compound; space group; method; result; lab value
(UO2)2(C2O4)(OH)2·2H2O; P-1; r²SCAN+rVV10; mean atomic volume 11.4 Å3/atom; volume = 11.76 Å³/atom (diffraction)
Al1 Cu1 Ga1 Ti1; Pmmm, no. 47; r²SCAN; "L* (CIELAB colour) 74; a* -2; b* coordinate in CIELAB colour space 1; chroma C* 2"; -
Cr1 Ge1 O1 S1; Amm2, no. 38; r²SCAN+rVV10; "number of electrons in occupied 3d states per Cr atom 4.5; DOS-weighted average of E − EF over occupied Cr 3d states -2.68 eV; number of electrons in occupied 4s states per Ge atom 1.5; DOS-weighted average of E − EF over occupied Ge 4s states -7.26 eV; number of electrons in occupied 4p states per Ge atom 1.9; DOS-weighted average of E − EF over occupied Ge 4p states -3.38 eV"; -
Ta6NbW2; C2/m; r²SCAN; mean atomic volume 17.5 Å3/atom; -
Ba1 Ca1 Ge1 O4; P2_1/m, no. 11; r²SCAN; "average Bader charge of Ba 1.62 e; average Bader charge of Ca 1.60 e; average Bader charge of Ge 2.34 e; average Bader charge of O -1.39 e"; -
Fe1 Na2 O6 Te1; R3, no. 146; r²SCAN+U shifted to the HSE06 gap; "RI (long-wavelength limit) 2.14; electronic dielectric constant 4.59; refractive index at a wavelength of 589 nm 2.02; long-wavelength birefringence 0.449; birefringence at a wavelength of 589 nm 0.996; absorption threshold for vertical transitions at α = 1 μm⁻¹ 1.67 eV"; -
Ba2AcSbO6; R-3; r²SCAN shifted to the HSE06 gap; "ordinary-ray index of refraction at a wavelength of 589 nm 1.97; real part of the refractive index for E ∥ c at 589 nm 1.95"; -
MgHfO3; Pnma; r²SCAN; energy offset between the first and second valence bands 0.14 eV; -